DFT results

Compound; Space group; System; Method; Remark; Result; expt.
Hf3Ta2WN6; P3m1; -; HSE06; doubtful: it includes the strain energy of another functional's geometry; enthalpy of formation -1.3 eV per atom; -
trigonal In3N2Sb; P31m; uniaxially strained by +2% along [0001], zero transverse strain; vdW-DF-C09; -; electronic density of states near the Fermi level (within about 0.4 eV) 0.228 states/eV per atom; -
cubic Hf3N4; I-43d; +1.5% biaxial strain in the (110) plane; PET-MAD-S 1.6 (machine-learned potential); -; V/N 11 Å³/atom; unstrained Hf3N4 (I-43d): volume 10.75 Å³/atom (diffraction)
tetragonal MoRh4Cu; I422; -; PET-OMat-S (machine-learned potential); without LO-TO splitting; highest Γ-point phonon frequency 301 1/cm; -
tetragonal NpSi3; P4/mmm; (001) biaxial strain, ε = +0.8%; PBEsol; -; magnetic moment per atom 0.0 μB/atom; -
tetragonal Ti4CrCN4; I4mm; -; SevenNet-l3i5 (machine-learned potential); -; enthalpy of formation -1.3 eV per atom; -
Mg4HgPbSe4Te2; Cm; +3% biaxial strain in the (010) plane, other dimensions held; rSCAN; -; electron effective mass 0.26 mₑ; -
monoclinic Ta3NbO10; Cm; (001) biaxial strain, ε = +1.6%; PET-OMat-S+D3(BJ) (machine-learned potential); -; V/N 14 Å³/atom; -
tetragonal K2SrTa2O7; I4/mmm; -; PBEsol; -; enthalpy of formation -2.8 eV per atom; -
triclinic MgLiCuGeSTe3; P1; -; GW (G₀W₀@r2SCAN); -; computed energy band gap 1.4 eV; -
tetragonal Ti3Ru2Pt; P4/mmm; -; MACE-MPA-0 (machine-learned potential); -; "elastic modulus C44 62.85 GPa; Poisson's ratio (Voigt–Reuss–Hill average) 0.393; polycrystalline longitudinal sound velocity 4.991 km/s; polycrystalline transverse sound velocity 2.098 km/s; Debye temperature derived from elastic moduli 286.3 K"; -
orthorhombic Zr2ScRh3; Immm; -; PBEsol; -; enthalpy of formation -0.8 eV per atom; -
tetragonal NbIr2Co; P4/mmm; -; PBEsol; -; "cell parameter a 3.819 Å; c 3.760 Å; calculated density 16.24 g cm⁻³; mean nearest-neighbor separation 2.679 Å"; -
Pb4Zn2Se3Te3; C2/m; at 6 GPa; SOGGA; -; V/N 24 Å³/atom; -
SiGe7; P-4m2; +3% uniaxial strain along [001]; r2SCAN; -; "energy difference ΔE with respect to the unstrained lattice 6.631 meV atom⁻¹; applied uniaxial stress (σ > 0 for tension) 3.368 GPa"; -
cubic Be4RuGe; F-43m; -; MACE-MPA-0 (machine-learned potential); -; lowest ω_opt(Γ) (< 0 if imaginary) 196.2 1/cm; -
cubic Sc3GeN; Pm-3m; -; HSE06; -; "electronic density of states near the Fermi level (within about 0.2 eV) 0.463 states/eV per atom; Voigt–Reuss–Hill shear modulus 89.69 GPa; Young's modulus E in the Hill approximation 217.1 GPa; elastic modulus C11 260.6 GPa; elastic modulus C12 57.04 GPa; elastic modulus C44 82.41 GPa"; -
tetragonal SrAuSn3; I4mm; -; WC; -; electronic density of states near the Fermi level (within about 0.2 eV) 0.321 states/eV per atom; -
monoclinic La2TaNbO8; C2; -; PBEsol; -; lowest ω_opt(Γ) (< 0 if imaginary) 108.5 1/cm; -
triclinic C16H24B2P2; P-1; at a pressure of 1 GPa; rVV10; -; computed direct band gap 3.845 eV; -
orthorhombic FePdPtAu5; Pmm2; -; HISS; not the ground state; V/N 17 Å³/atom; -
NiSn2P3; Cm; -; OFR2; -; electronic density of states near the Fermi level (within about 0.4 eV) 0.292 states/eV per atom; -
hexagonal InGaSSe; P63mc; -; r2SCAN+D3(BJ); -; electron effective mass 0.17 mₑ; -
rhombohedral GaB4Sb3P2; R3m; -; r2SCAN; -; V/N 18 Å³/atom; -